DFT results

1. TiNb2N3 (Cmcm, orthorhombic), (010) face, 7.6-Å-thick slab: DFT-PBEsol electron work function 3.80 eV
2. ZnGeO3 (C2/m, monoclinic): DFT-r2SCAN highest Γ-point phonon frequency of the simulation cell 790.1 1/cm
3. Sn3PtSe8 (C2/m, monoclinic), atomically thin sheet, 1 monolayer: LAK electron affinity (EA) 4.77 eV
4. ZrLiSiAs (P4/nmm, tetragonal), (100) face, 7.3-Å-thick slab: DFT-PBE D(E) averaged from about 0.2 eV below to about 0.2 eV above EF 0.457 states/eV per atom
5. β-BiF3: DFT-HSE06 calculated minimum direct band gap 5.956 eV
6. zinc-blende CdS, (110) face, 10.4-Å-thick slab: DFT-PBEsol calculated minimum direct band gap 1.547 eV; vs measured: bulk CdS (sphalerite, F-43m): band gap 2.4 eV
7. ordered HgSe0.8Te0.2 (I-4m2, tetragonal), (100) face, 8.8-Å-thick slab: DFT-HSE06 calculated bandgap energy 1.19 eV
8. chalcopyrite LiGaSe2, (110) face, 8.3-Å-thick slab: HSE06@PBE calculated bandgap energy 3.36 eV; vs measured: bulk LiGaSe2 (I-42d): band gap 3.3 eV (powder, diffuse reflectance)
9. γ-TiFeH2 (Cmmm, orthorhombic): optB86b-vdW (remark: doubtful) D(E) averaged from about 0.4 eV below to about 0.4 eV above EF 0.670 states/eV per atom
10. marcasite FeTe2, (110) face, 11.9-Å-thick slab: PET-OMat-S (machine-learned potential) E_surf 0.71 J m⁻²
11. ordered Hf0.5Zr0.5O2 (I41/a, tetragonal), (110) face, 7.2-Å-thick slab: PET-MAD-S 1.6 (machine-learned potential) E_surf 1.23 J m⁻²
12. PtCuAl4 (I422, tetragonal), (100) face, 6.1-Å-thick slab: DFT-PBEsol electron work function 4.39 eV
13. MgPbS2 (Pmmn, orthorhombic), (010) face, 8.5-Å-thick slab: DFT-PBEsol calculated minimum direct band gap 1.595 eV
14. Co (Fm-3m, cubic), neutral Co self-interstitial (Co_i), relative to the pure elements, supercell of 27 atoms: DFT-PBEsol E_form 5.17 eV
15. Ni2In3 (P-3m1, trigonal), neutral vacancy on the Ni sublattice (V_Ni), 30-site supercell: DFT-PBEsol average outward relaxation of the first-neighbor shell around the defect -0.017 Å, maximum displacement of a host atom from its unrelaxed position 0.086 Å
16. HfCoIrSi2 (Cmme, orthorhombic), (110) face, 9.5-Å-thick slab: DFT-r2SCAN calculated bandgap energy 0.00 eV
17. K2HgO2 (I4/mmm, tetragonal), (110) face, 8.3-Å-thick slab: TPSS electron affinity (EA) 1.63 eV
18. Mo3Se2S4 (P1, triclinic): PBE+D3(BJ) lattice constant a 5.527 Å, lattice parameter b 5.529 Å, lattice parameter c 6.403 Å, calculated density 5.857 g/cm3, average nearest-neighbor distance ⟨dNN⟩ 2.426 Å, average layer spacing d_avg 6.148 Å
19. In5GaSe6 (Cm, monoclinic): r2SCAN+D3(BJ) cell volume per atom 28.7 Å^3/atom
20. ilmenite ZnSnO3, (0001) face, 19.1-Å-thick slab: PET-OMat-S (machine-learned potential) E_surf 0.35 J m⁻²
21. LaRu2P2 (I4/mmm): DFT-r2SCAN D(E) averaged from about 0.4 eV below to about 0.4 eV above EF 0.471 states/eV per atom
22. Li2VBiO6 (R3, rhombohedral): PET-MAD-S 1.6 (machine-learned potential) cell volume per atom 10.9 Å^3/atom
23. MgGeO3 (C2/m, monoclinic): DFT-PBE effective mass of electrons 0.30 m_e
24. ZnTe (P63mc, hexagonal), neutral vacancy on the Zn sublattice (V_Zn) (site 2 of 2), supercell of 32 atoms, under tellurium-rich conditions: RPBE+D3 (remark: doubtful: it includes the strain energy of another functional's geometry) E_form 1.02 eV